DFT results

YAB (YAl3(BO3)4) in R32 by HSEsol => isotropic shear modulus 91.2 GPa, tensile modulus (isotropic) 239 GPa, ν_iso 0.312, second-order elastic constant C11 428 GPa, second-order elastic constant C12 224 GPa, second-order elastic constant C13 104 GPa [expt.: C11 = 404.7 GPa (295 K, ultrasonic pulse-echo), C12 = 211.4 GPa (295 K, ultrasonic pulse-echo), C13 = 97.5 GPa (295 K, ultrasonic pulse-echo)]
rock-salt titanium(IV) carbide in Fm-3m by B3LYP => isotropic shear modulus 193 GPa, tensile modulus (isotropic) 465 GPa, ν_iso 0.201, second-order elastic constant C11 502 GPa, second-order elastic constant C12 137 GPa, second-order elastic constant C13 137 GPa [expt.: shear modulus = 186 GPa (single crystal, 298 K, carbon-deficient, C/Ti 0.91), Young's modulus = 451 GPa (fcc), Poisson's ratio = 0.19 (face centered cubic), C11 = 515 GPa, C12 = 113 GPa]
monoclinic LiN3 (lithium azide) in C2/m by DFT (PBEsol) => isotropic shear modulus 16.7 GPa, tensile modulus (isotropic) 43.5 GPa, ν_iso 0.302, second-order elastic constant C11 68.4 GPa, second-order elastic constant C12 20.1 GPa, second-order elastic constant C13 15.7 GPa
calcite-type manganous carbonate by vdW-DF2 => isotropic shear modulus 40.9 GPa, tensile modulus (isotropic) 107 GPa, ν_iso 0.311, second-order elastic constant C11 183 GPa, second-order elastic constant C12 78.4 GPa, second-order elastic constant C13 61.1 GPa [expt.: C11 = 224 GPa (Brillouin scattering), C12 = 93 GPa (Brillouin scattering), C13 = 76 GPa (Brillouin scattering)]